First-principles data

V2Co (P-3m1) / r²SCAN (remark: doubtful) / volume per atom 12 Å³/atom
Y₄CoCuPd (P2/m) / HSE06 / calculated band gap E_g 0.0 eV
NaRhSe2 (R-3m) / TASK / calculated E_g^dir 1.368 eV
TiCo7 (P-6m2), -0.75% biaxial strain in the (0001) plane / SevenNet-0 (machine-learned potential) / volume per atom 11 Å³/atom
Ga₄AlBP₆ (P3m1) / GGA-PBEsol / incompressibility 92 GPa
CrRu₃ (Pm-3m), with the lattice vectors of CrCo₃ / r2SCAN+SOC / electronic density of states near the Fermi level (within about 0.2 eV) 0.777 states/eV per atom / highest spin moment of any atom 0.091 μ_B / max. abs. orbital moment on a single atom 0.001 μ_B
RuAgF₆ (P-31c) / GGA-PBEsol / CBM effective mass 2.97 mₑ
In₂NP (P3m1), P3m1-ordered, unlike-pair fraction 50% / r²SCAN / volume per atom 20 Å³/atom
Ti₃MoCo₂Si₃ (Amm2) / HSE06 / calculated band gap E_g 0.0 eV
LaPd₄Ag (F-43m) / LDA / volume per atom 17 Å³/atom
Na₃LaCl₆ (R3) / PET-OMat-S (machine-learned potential) / lowest zone-center optical phonon frequency (negative if imaginary) 68.94 1/cm
Cs2Ge2Se5 (P21/c) / vdW-DF-C09 / volume per atom 36 Å³/atom
α-Ti (P6₃/mmc), [0001]–[11-20] shear strain: +6.75% / SG4 / Fermi-surface average of v_F 2.638 10⁵ m/s / energy difference ΔE with respect to the unstrained lattice 10.63 meV per atom / shear stress 2.858 GPa
In₅AlSb₆ (C222) / HSE06 / calculated band gap E_g 0.5 eV
Mg₂CdSn₃O₆ (Cm), [100]–[010] shear strain: +6.75% / rev-vdW-DF2 / CBM effective mass 0.31 mₑ
Sc5Al3 (P4/mmm) / MACE-MPA-0 (machine-learned potential) (remark: without LO-TO splitting) / ω_max(Γ) 267 1/cm
BaCu2Se2 (Pnma), -1.2% biaxial strain in the (001) plane / MACE-MPA-0 (machine-learned potential) / volume per atom 22 Å³/atom; vs measured: unstrained BaCu2Se2 (Pnma): volume 21.75 Å³/atom (diffraction)
Nb2Pt5Al (Pmmm) / PET-OMat-S (machine-learned potential) / incompressibility 230 GPa
ordered SnSe₀.₅Te₀.₅, freestanding sheet, biaxial in-plane strain ε = +2.4% / LDA / ionization potential (IP) 4.4 eV
Cu₂CdSiS₃Se (Cm) / r²SCAN / shear sound speed (polycrystalline) 2.534 km s⁻¹ / Debye temperature from elastic constants 312.3 K
InB2N3 (P63/m), at 3 GPa / r2SCAN+rVV10 / a-axis lattice constant 4.866 Å / length of lattice vector c 6.066 Å / crystal density 4.765 g/cm^3 / average distance from each atom to its closest neighbor 1.555 Å / shortest N–X distance (X in the first shell) 1.460 Å / largest N–ligand distance in the first coordination shell 1.465 Å
Sn₃S₃Se₂Te (P3m1) / rev-vdW-DF2 / electronic density of states near the Fermi level (within about 0.2 eV) 0.195 states/eV per atom
ordered Sn₀.₅Ge₀.₅ (P6₃mc) / GFN1-xTB (tight binding) / lowest zone-center optical phonon frequency (negative if imaginary) 27.45 1/cm
C3H3BrO2 (Cmc21), at 3 GPa / PBEsol+D4 / harmonic mean of the directional hole effective masses 2.697 mₑ
TaMoN2 (Pmma) / PET-OMAD-S (machine-learned potential) / arithmetic mean of the Voigt and Reuss shear moduli 167.1 GPa / Young's modulus (Voigt–Reuss–Hill average) 428.2 GPa / Poisson's ratio (Voigt–Reuss–Hill average) 0.282 / v_L (polycrystal) 6.634 km s⁻¹ / shear sound speed (polycrystalline) 3.657 km s⁻¹ / Debye temperature from elastic constants 560.7 K
Ba₄Zr₃Se₁₀ (I4/mmm) / MACE-MPA-0 (machine-learned potential) / stiffness matrix element C44 13.77 GPa / Poisson's ratio (Voigt–Reuss–Hill average) 0.322 / v_L (polycrystal) 3.888 km s⁻¹ / shear sound speed (polycrystalline) 1.993 km s⁻¹ / Debye temperature from elastic constants 212.8 K
Ba2Cu2CoO2Se2 (I4/mmm) / SevenNet-l3i5 (machine-learned potential) / volume per atom 19 Å³/atom
MoCoGe (P63/mmc), at 6 GPa / GGA-PBEsol / volume per atom 13 Å³/atom
CoAsO₄ (C2/m) / r²SCAN (remark: doubtful) / harmonic mean of the directional hole effective masses 3.773 mₑ
Ba₂CoZnO₂S₂ (P3m1) / HSE06 / highest spin moment of any atom 2.317 μ_B
BaBi2 (P21/m) / r²SCAN / minimum nearest-neighbour distance for Bi 3.086 Å
TiAgCoCu (Pmmm) / GGA-PBEsol / electronic density of states near the Fermi level (within about 0.2 eV) 0.969 states/eV per atom / Fermi-surface average of v_F 2.457 10⁵ m/s